Calculated properties

When Vac(Sr)× (23-fold site) in Sr₃VSi₂O₈ (No. 164) (simulation box of 42 atoms) is calculated with MS0 (remark: doubtful: the cell's symmetry or starting geometry may have kept it from a lower structure), the computed max. energy gap near EF is 2.032 eV and the computed highest occupied to lowest unoccupied eigenvalue gap is 0.000 eV.

When V(Zn)× (site 3 of 3) in intermetallic Zn₁₂In (No. 12) (simulation box of 26 atoms) is calculated with r2SCAN, the mean radial shift ⟨Δr⟩ of the defect's first neighbours (negative if inward) is 0.017 angstrom and the maximum displacement of a host atom from its unrelaxed position is 0.682 angstrom.

We ran r2SCAN on the ilmenite CoTiO₃ (0001) surface (9.2 Å thin film) and found that its net magnetization is 0.60 μB/atom.

We ran r²SCAN+rVV10 on Ge₂Te₃ (No. 162) and found that its N(E) within ~0.4 eV of EF is 0.359 states/eV per atom.

When Te(Mo) in MoO₃-II (1 of 8 replaced) is calculated with HSE06, the computed max. energy gap near EF is 2.675 eV and the computed highest occupied to lowest unoccupied eigenvalue gap is 2.675 eV. Measurements on undoped MoO3 (orthorhombic alpha-MoO3, Pnma) find a band gap of 3.2 eV.

We ran HSE06 on the (110) surface of cesium yttrium mercury selenide (CsYHgSe₃) (No. 63) (12.2 Å thin film) and found that its computed minimum direct band gap is 2.909 eV. Experimentally, bulk CsYHgSe3 (Cmcm) has a band gap of 2.54 eV (single crystal, (001) face, single-crystal optical absorption).

When intermetallic Nb₃V₂Ru₃ (No. 38) is calculated with MS-PBEl (remark: doubtful: it includes the strain energy of another functional's geometry), the ΔHf is -0.29 eV atom⁻¹.

We ran LDA on S(O) (4-fold site) in post-perovskite CaIrO₃ (1 of 18 replaced) and found that its N(E) within ~0.4 eV of EF is 0.527 states/eV per atom.

When Mn₆BGe₂ (No. 189) is calculated with PBEsol+DMFT, the highest long-lived on-site d-electron moment in the paramagnetic (PM) phase is 2.876 Bohr magnetons and the maximum instantaneous local moment of a d shell is 3.198 Bohr magnetons.

When Ba₃Sr₃Bi₂SbCl₃ (No. 8) is calculated with LDA (remark: doubtful: it includes the strain energy of another functional's geometry), the ΔHf is -1.59 eV atom⁻¹.

We ran r2SCAN on the (110) surface of Zr2TiNbN4 (P4mm) (8.9 Å film) and found that its mean nearest-neighbour (NN) spacing is 2.133 angstrom, its film thickness measured between the outermost atomic centers is 7.115 angstrom and its minimum nearest-neighbour distance is 2.013 angstrom.

When the intermetallic Ca₃Mg₂In₂ (010) surface (No. 71) (10.0 Å thin film) is calculated with HSE12s, the computed bandgap is 0.00 eV.

We ran optB88-vdW on the TiNbCAs (112̄0) surface (No. 187) (6.5 Å thin film) and found that its N(E) within ~0.2 eV of EF is 0.453 states/eV per atom.

When Hf(Ti) (3-fold site) in titanium aluminum carbide (Ti₄AlC₃) (No. 194) (4.17% Hf substitution) is calculated with HSE06, the N(E) within ~0.4 eV of EF is 0.203 states/eV per atom.

We ran PET-MAD-S 1.6 (machine-learned potential) on Mg(Pd)× in intermetallic MgPd₂Ga (No. 123) (32-atom supercell, referenced to the pure elements) and found that its E_f is 1.22 eV.

We ran HSE06 on Nb substituting for Sc (next to 4 In and 8 Sc) in Sc6InGa (P4/mmm) (1 in 24) and found that its ΔE_sub is 0.51 eV.

We ran HSE06 on the (110) surface of RuPt (P4/nmm) (5.7 Å film) and found that its computed bandgap is 0.00 eV.

We ran LDA on magnesium yttrium bismuth oxide (Mg₂YBiO₆) (No. 146) and found that its computed max. energy gap near EF is 3.329 eV and its computed highest occupied to lowest unoccupied eigenvalue gap is 1.726 eV.

When the KHS (100) surface (No. 63) (4.6 Å thin film) is calculated with r2SCAN, the EA is 1.09 eV.

When the CdHgSSe (112̄0) surface (No. 156) (10.6 Å thin film) is calculated with BEEF-vdW, the EA is 4.80 eV.

When Ge substituting for In (site 1 of 2) in Pd3InAs (P1) (1 in 6) is calculated with rev-vdW-DF2 (remark: doubtful: it includes the strain energy of another functional's geometry), the ΔE_sub is 0.27 eV.

We ran r2SCAN on intermetallic PtNi₄Cu₄ (No. 139) (remark: doubtful: a missing or small moment may come from starting with too little spin, or none) and found that its ΔHf is 0.01 eV atom⁻¹.

We ran r2SCAN on In substituting for Pb in FrPbF3 (Pm-3m) (1 in 7) and found that its lattice parameter along the a axis is 4.819 angstrom, its mean dopant–neighbour distance over the 6 closest atoms is 2.281 angstrom and its change in cell volume per atom is -2.140 %.

We ran r2SCAN on intermetallic CaMg₂Ag₄ (No. 139) and found that its lattice parameter along the a axis is 7.103 angstrom, its lattice parameter c is 5.625 angstrom, its theoretical density is 6.087 g cm⁻³, its mean nearest-neighbour (NN) spacing is 2.832 angstrom and its average nearest-neighbor distance around Ca (CN = 20) is 3.512 angstrom.